Computed values

At the revTPSS level, CsCl-type ZrIr shows a formation energy from the elements of -0.7 eV/atom.

According to r2SCAN+D4, Fe2Ge3 (P-4c2) has an atomic volume of 14 Å³/atom.

According to BEEF-vdW, Mg2Si (Fm-3m) has a long-wavelength transverse optical (TO) phonon frequency of 275 cm⁻¹. Measurements on Mg2Si (Fm-3m) find a zone-centre TO phonon of 267 cm⁻¹ (fluorite, infrared-active F1u mode).

According to MS2, PbO-type FeTe has a site-resolved spin magnetic moment of Fe of 1.96 μB. Measurements on FeTe (P4/nmm) find an ordered moment of 2 μB (for Fe, approximate value, slight excess Fe, neutron diffraction).

At the vdW-DF3-opt2 level, calcite-type FeBO3 (#167) (remark: in its own antiferromagnetic order) shows a magnetic moment per atom of 0.0 μ_B/atom.

According to B3LYP, hexagonal Rh3 Th7 (#186) has a formation energy from the elements of -0.8 eV/atom. When Rh3 Th7 (P63mc) is measured, the formation enthalpy is -757.3 kJ/mol, or -0.7849 eV/atom (hexagonal, 298 K).

According to RPBE, ilmenite FeTiO3 has a site-resolved spin magnetic moment of Fe of 3.36 μB. When it is measured, the ordered moment is 4 μB (ilmenite, for Fe).

According to HSE06+D3, Cs2CrO4 (Pnma) has a length of lattice vector a of 8.343 Å, a b of 6.229 Å and a c lattice constant of 11.098 Å. Experiment gives Cs2CrO4 (Pnma) a = 8.363, b = 6.226, c = 11.135 Å (diffraction, on the paper's own axes).